Calculations on Gd2C [R-3m] with HSE06 yield a magnetic moment of 5.13 μB/atom. When it is measured, the saturation moment per atom is 5.2 μB (anti-CdCl2-type layered rhombohedral, single crystal, 2 K, vibrating sample magnetometry).

With PBEsol, we obtain for NbVNi8 [Pmmm] a formation energy of -0.11 eV/atom.

Calculations on KGa6 [Pm-3m] with PBEsol yield a bulk modulus of 33 GPa.

Calculations on Cd5S2SeTe2 [Cm] with PET-OMAD-S (machine-learned potential) yield a lowest optical phonon at the zone centre (negative if imaginary) of 29.93 cm⁻¹.

Calculations on Y2Re2CSi2 [C2/m] with r²SCAN yield a formation energy of -0.72 eV/atom.

With r²SCAN, we obtain for Zn3InAlSe6 [R3] a hole mass (harmonic mean over directions) of 0.520 m_e.

With PBEsol, we obtain for FeNi7B4 [Cmm2] a formation energy of -0.33 eV/atom.

Calculations on CdI2-type SiS2 (sheared by +6.75% between the [0001] and [1-100] axes) with r²SCAN+D3(BJ) yield a calculated band gap of 1.64 eV.

Calculations on Sr3V2O8 [C2] (-0.8% biaxial strain parallel to (001)) with HSE06 yield a calculated smallest direct gap of 5.440 eV. Experimentally, unstrained Sr3V2O8 (rhombohedral, R-3m) has an optical gap of 3.85 eV (fundamental absorption boundary, optical absorption).

With PBEsol+DMFT, we obtain for Mo2RhPt [Cmmm] (+2.25% shear strain between [100] and [010]) a largest lasting moment of a d shell in the paramagnet of 0.157 μB, a largest instantaneous moment of a d shell of 1.774 μB and a mass enhancement of the quasiparticles of 1.136.

With r²SCAN, we obtain for Mg5RhZn [P4/mmm] a bulk modulus of 56 GPa.

With r²SCAN+D3(BJ)-ATM, we obtain for Nb2IrAl5 [C2/m] a formation energy of -0.34 eV/atom.